Calculated properties

## ordered Si0.5Sn0.5 (space group Pnnm)
TASK results
computed Eg^dir: 0.774 eV

## BeCu2SnS4 (space group I-42m)
PBE0-1/3 results
computed Eg^dir: 2.744 eV

## K2ZnSiS4 (space group I-4)
DD-r2SCANH results
computed Eg^dir: 5.422 eV

## MgCd5S6 (space group Cm)
DD-RSH-CAM results
computed Eg^dir: 3.037 eV

## K5H4I (space group Immm)
HSE06 results
computed Eg^dir: 4.453 eV

## GaAlB2P4 (space group Amm2), at the lattice parameters of GaAlB2As4
HSEsol results
computed Eg^dir: 1.714 eV

## GaBr2I (space group C2/m)
HISS results
computed Eg^dir: 2.782 eV

## 4H-ZnS (space group P63mc)
r²SCAN results
computed Eg^dir: 2.757 eV
experiment: band gap = 3.85 eV (4H)

## B2Al2NP3 (space group C2)
DD-RSH-CAM results
computed Eg^dir: 0.888 eV

## GaB2P3 (space group P3m1)
r²SCAN results
computed Eg^dir: 1.515 eV

## ScY3Ga2N6 (space group P3m1), at the lattice parameters of ScIn3Ga2N6
BLYP results
computed Eg^dir: 1.989 eV

## Fr5CuO2Te (space group P4/mmm)
HSE06 results
computed Eg^dir: 1.475 eV

## SnI2 (space group P3m1), at the lattice parameters of PbI2
LDA results
computed Eg^dir: 1.664 eV
experiment: SnI2 (layered 2H-PbI2 type (1T) monolayer, P-3m1): band gap = 2.94 eV (monolayer, film, scanning tunnelling spectroscopy)

## HgSc2Se2Te2 (space group C2)
HSE06 results
computed Eg^dir: 2.071 eV

## alpha-quartz SiO2 (space group P3221), -1% biaxial strain in the (0001) plane
LDA results
computed Eg^dir: 6.096 eV
experiment: unstrained SiO2 (P42/mnm): optical gap = 8.75 eV (single crystal, 290 K, optical absorption threshold)

## NbSbP2O10 (space group P4mm)
HISS+SOC results
computed Eg^dir: 4.442 eV

## Cs2LiAlCl6 (space group Fm-3m), at p = 1 GPa
HSE06 results
computed Eg^dir: 5.373 eV

## beta-InSe (space group P63/mmc)
r2SCAN+D3(BJ)-ATM results
computed Eg^dir: 0.878 eV
experiment: band gap = 1.27 eV (300 K, optical absorption)

## wurtzite InSb (space group P63mc), applied [0001]–[1-100] shear of +4.5%
HSE06 results
remark: doubtful: the gap is so narrow that the bands may be crossed or inverted
computed Eg^dir: 0.171 eV
experiment: unstrained InSb (sphalerite, F-43m): band gap = 0.18 eV (at Γ)

## ZrSn2S4Se2 (space group Cm), (010) biaxial strain, ε∥ = +1.5%, ε⊥ = 0
HSE06+D3(BJ) results
computed Eg^dir: 1.618 eV
energy relative to the unstrained structure: 2.893 meV/atom
⟨σ∥⟩ (tension positive): 1.294 GPa

## Ba2ZnTe2F2 (space group P-4m2)
AM05 results
computed Eg^dir: 1.496 eV

## HfAuGa (space group F-43m)
r²SCAN results
computed Eg^dir: 1.161 eV

## PtSiS (space group Pca21), at p = 15 GPa
HSE06 results
computed Eg^dir: 2.674 eV

## Mg6SeTe5 (space group R3), (10-10) biaxial strain, ε∥ = +3%, ε⊥ = 0
PBEsol results
computed Eg^dir: 1.913 eV